intermetallic Fe3Co2Pd5 in C2/m, (100)-plane biaxial strain: +0.8% by EAM (force field) => average volume per atom 13.4 Å3/atom
In2GaP2Sb in P3m1 by PET-MAD-S 1.6+D3(BJ) (machine-learned potential) => elastic stiffness constant C44 25.33 GPa, Poisson's ratio (Voigt–Reuss–Hill average) 0.295, calculated Vickers hardness (empirical relation) 4.378 GPa, polycrystalline longitudinal sound velocity 4.423 km s⁻¹, aggregate shear-wave velocity V_S 2.386 km s⁻¹, Debye temperature from elastic constants 266.8 K
Zn6Se3TeS2 in P2 by r2SCAN meta-GGA => lattice parameter along the a axis 6.922 angstrom, unit-cell edge length b 3.921 angstrom, cell length c 9.054 angstrom, density 5.548 g/cm3, mean nearest-neighbour distance 2.443 angstrom, conventional unit-cell parameter β 90.10 deg
CdGeAs4P2 in P-6m2, at 6 GPa by GGA-PBE => density of states within about 0.2 eV of the Fermi energy 0.325 states/eV per atom
Li2GeO3 in Cmc21, -1.6% biaxial strain in the (001) plane by rigid-ion Morse (force field) => strain energy per atom 2.170 meV per atom, average of the two in-plane principal stresses (tension taken as positive) -2.076 GPa
rhombohedral KAsF6 in R-3 by GW (G₀W₀@PBE) => calculated lowest direct band-gap energy E_dir 9.725 eV
HfTiS4 (hafnium titanium sulfide), two-dimensional crystal by r2SCAN meta-GGA => average in-plane Young's modulus Y_2D 84.75 N/m
MgNiO2 (magnesium nickel oxide) in R-3m by r2SCAN meta-GGA => calculated electronic band gap 2.59 eV
BaSrTi2O6 in Fm-3m by GGA-PBE => density 5.449 g/cm3, mean nearest-neighbour distance 2.160 angstrom, lattice parameter along the a axis 7.979 angstrom, minimum nearest-neighbour distance for Ti 1.995 angstrom
Sc2GaAl in Cmmm, +0.8% biaxial strain in the (100) plane by GGA-PBE => density of states within about 0.2 eV of the Fermi energy 0.625 states/eV per atom, average electron speed at the Fermi level 3.127 10⁵ m/s, strain energy per atom 0.934 meV per atom, average of the two in-plane principal stresses (tension taken as positive) 1.032 GPa
InScSi2O7 in C2 by optB88-vdW => effective mass of electrons 0.54 m_0
CaMnBi2 in P4/nmm by HSE03 => net magnetization 0.00 μB/atom
intermetallic Co3Au in Pm-3m, under uniaxial strain of +1.5% in the [111] direction by GGA-PBEsol => density of states within about 0.2 eV of the Fermi energy 1.062 states/eV per atom, average electron speed at the Fermi level 3.337 10⁵ m/s, spin polarisation of the electronic states near the Fermi level -74.63 %, largest local magnetic moment (spin contribution) 1.794 μ_B, strain energy per atom 2.912 meV per atom, longitudinal stress in uniaxial tension (+) or compression (−) 5.072 GPa
yttrium sesquichloride (Y2Cl3) in C2/m, (001)-plane biaxial strain: +3.6% by HSE06@PBE => calculated electronic band gap 1.17 eV [measured: Y2Cl3 (C2/m): optical gap = 1.14 eV (at room temperature, from optical reflectance, on a pressed powder)]
W3MoO12 (tungsten molybdenum oxide) in Pmm2, uniaxial [010] strain of +2.4%, laterally clamped by PET-OMAD-S (machine-learned potential) => strain energy per atom 7.790 meV per atom, longitudinal stress in uniaxial tension (+) or compression (−) 7.432 GPa
MgCdZn2O4 (magnesium cadmium zinc oxide) in R3m, (11-20)-plane biaxial strain: +0.75% by GGA-PBEsol => strain energy per atom 0.679 meV per atom, average of the two in-plane principal stresses (tension taken as positive) 1.422 GPa
AgLiP2S6 in C2, (010)-plane biaxial strain: -0.5% by GGA-PBE => effective mass of electrons 1.50 m_0
CuScPCl in R3m by vdW-DF => net magnetization 0.00 μB/atom
Hf2ZrMoN4 in P3m1 by PET-OMAD-S (machine-learned potential) (remark: without LO-TO splitting) => top zone-centre optical mode 512 cm⁻¹
Sn2SSe in Cm by DFT-LDA => E_form -0.45 eV atom⁻¹
InAuO in Cmme by GGA-PBEsol => density of states within about 0.4 eV of the Fermi energy 0.136 states/eV per atom
ZnAl6SnN8 (zinc aluminum tin nitride) in Pm by GGA-PBE => min. Al–1NN distance 1.868 angstrom, longest Al–X distance (X = first-shell neighbor) 1.971 angstrom
Mn2AlO4 (manganese aluminum oxide) in Imma, (001)-plane biaxial strain: +1.5% by GGA-PBE (remark: doubtful) => density of states within about 0.4 eV of the Fermi energy 0.338 states/eV per atom
Pb2BiTaO6 (lead bismuth tantalum oxide) in P4/mmm, cell parameters taken from Ba2BiTaO6 by r²SCAN+rVV10 (remark: doubtful) => density of states within about 0.2 eV of the Fermi energy 0.146 states/eV per atom